Simulation summary

formula	space group	system	functional	remark	result	observed
Ti3C2N	Immm	-	DFT-r2SCAN	-	formation energy from the elements -1.34 eV per atom	-
SrFeSbO5	Pbam, no. 55	-	DFT-r2SCAN	-	density ρ 5.43 g/cm3; energy relative to competing phases 77 meV per atom; cohesive energy (E_coh) 4.96 eV per atom	-
(001)-oriented Tl2CdBr2Cl2 surface	Ama2, no. 40	-	r2SCAN+rVV10	-	E_surf 0.26 J m-2	-
magnesium cadmium sulfide Mg5CdS6	C2/m, no. 12	(10-1) facet	DFT-r2SCAN	-	E_surf 0.47 J m-2	-
Hg3ZnTe4	I-42m	-	the study of doping limits (r2SCAN, against HSE06's band edges)	-	E_CBM − E_pin for n-type doping -0.50 eV; p-type pinning level E_pin − E_VBM -0.38 eV	-
tungsten aluminum bismuth phosphide WAl31Bi16P16	C2, no. 5	-	r2SCAN+rVV10	-	bulk modulus 67 GPa	-
intermetallic HoGa3	P6_3/mmc, no. 194	-	r2SCAN+rVV10	-	bulk modulus 82 GPa	-
silver magnesium indium fluoride Ag24Mg7InF48	P-1, no. 2	-	DFT-r2SCAN	the magnetic order is undecided	largest atomic magnetic moment 0.54 μB; saturation magnetic polarisation Js 0.08 T; magnitude of the spin polarisation P at the Fermi energy 100 %; FM stabilisation energy against the most favourable competing order 1 meV per magnetic atom	-
chalcopyrite LiInTe2	-	NM calculation	r2SCAN+rVV10	-	density ρ 4.79 g/cm3; cohesive energy (E_coh) 3.07 eV per atom	LiInTe2 (tetragonal, I-42d): density = 4.87 g/cm³
ordered Mg0.5Zn0.5O	R-3m, no. 166	-	DFT-HSE06	-	computed band-gap energy 4.53 eV	Mg0.5Zn0.5O (alloy, P63mc): band gap = 4.5 eV (film)
GeSi3	P-4m2	-	r2SCAN+rVV10	-	degree of elongation of the equilibrium particle shape 1; flatness of the Wulff construction 1; area-averaged γ of the equilibrium crystal shape (ECS) 1.54 J m-2; E_form (5 nm NP) 0.255 eV per atom; sphericity (Wulff construction) 0.96; A({001})/A_total from the Wulff construction 0.0 %	-
Ag2VO2(AsO4)	P-1	-	DFT-r2SCAN	-	magnetization M 0.00 μB/atom	-
indium telluride In7Te10	R32, no. 155	interstitial O atom	the study of a defect (r2SCAN+rVV10, against HSE06's band edges)	-	energy of formation of the defect with the Fermi energy at the gap centre, in the growth limit that favours it 1.14 eV; interstitial E_f at EF = Eg/2 (elemental chemical potential) -1.61 eV	-
intermetallic LiPr2Zn16	R3m, no. 160	-	DFT-r2SCAN	-	bulk modulus 85 GPa	-
monoclinic HfO2	P21/c	neutral Hf vacancy, Hf-rich	DFT-r2SCAN	-	ΔEf 15.47 eV	-
yttrium nickel germanide Y3Ni2Ge3	Cmcm, no. 63	-	DFT-r2SCAN	-	shear elastic modulus 67 GPa; modulus of elasticity in tension 164 GPa	-
InSbSe	Pm, no. 6	-	DD-RSH-CAM with spin-orbit coupling	-	computed Eg^dir − Eg (DD-RSH-CAM) 0.26 eV	-
thorium osmium germanide ThOs2Ge2	I4/mmm, no. 139	(105) facet	DFT-r2SCAN	-	E_surf 1.54 J m-2	-
Al8Sb7N	F-43m	-	r2SCAN+rVV10	-	volume per atom 26.0 Å³ per atom	-
GaAlP2	P-4m2	(112) surface	the study of adsorption in HSE06+D4 (starting from r2SCAN's structures)	-	energy of adsorption of CO from the D4-corrected HSE06 hybrid functional -0.72 eV	-
ZnInPSe	R3m, no. 160	-	r2SCAN+rVV10	-	shear elastic modulus 30 GPa; modulus of elasticity in tension 79 GPa	-
titanium gallium antimonide Ti5GaSb2	I4/mcm, no. 140	(101) facet	DFT-r2SCAN	on (101), next to Ti	r²SCAN co-adsorption energy of adjacent H2O fragments -3.79 eV	-
(01-12)-oriented intermetallic Cu3Al2 surface	R-3m, no. 166	-	DFT-r2SCAN	-	E_vac − EF 4.33 eV	-
HT-TiPtGe	Pnma	-	DFT-r2SCAN	-	magnetization M 0.00 μB/atom	-